1. zinc-blende InSb in F-43m: PET-OMATPES (a learned potential that was trained on r2SCAN), at its own relaxed structure and not DFT's energy of formation -0.26 eV/atom; vs measured: formation enthalpy -30.5 kJ/mol (298.15 K)
2. thulium orthoferrite in Pnma: HSEsol electronic permittivity 5.01
3. Ni3P in I-4: DFT-HSE06 elastic constant C33 309 GPa, elastic constant C44 77.6 GPa, elastic constant C66 83.0 GPa
4. CaV2O6 in C2/m: LAK volume 14.1 Å³/atom
5. strontium dinitrate in Pa-3: DFT-HSE06 volume 13.4 Å³/atom; vs measured: volume 13.23 Å³/atom (diffraction)
6. tetragonal bismuth(III) oxychloride in P4/nmm: optB86b-vdW volume 18.8 Å³/atom; vs measured: volume 18.49 Å³/atom (293 K, diffraction)
7. MnSO4 in Cmcm: r2SCAN+U (remark: in its own antiferromagnetic order) net moment 0.00 μB/atom
8. rhombohedral bismuth iron oxide in R3c: r2SCAN+U energy of formation -1.53 eV/atom
9. rock-salt lithium bromide: r2SCAN+D3 highest phonon at Γ with LO-TO splitting 345 cm⁻¹, LO phonon at Γ 345 cm⁻¹; vs measured: zone-centre LO phonon 325 cm⁻¹ (NaCl type, infrared reflectivity oscillator fit)
10. KInS2 in C2/c: BLYP volume 31.2 Å³/atom; vs measured: volume 27.91 Å³/atom (diffraction)
11. BaEu2ZnO5 in Pnma: r2SCAN+D4 lattice constant a 12.496 Å, lattice constant b 5.765 Å, lattice constant c 7.178 Å; vs measured: a = 12.536, b = 5.791, c = 7.179 Å (diffraction, on the paper's own axes)
12. beryllium in P63/mmc: vdW-DF2 bulk modulus 124 GPa; vs measured: bulk modulus 114.3 GPa (single crystal, 300 K, Reuss value from measured single-crystal elastic constants)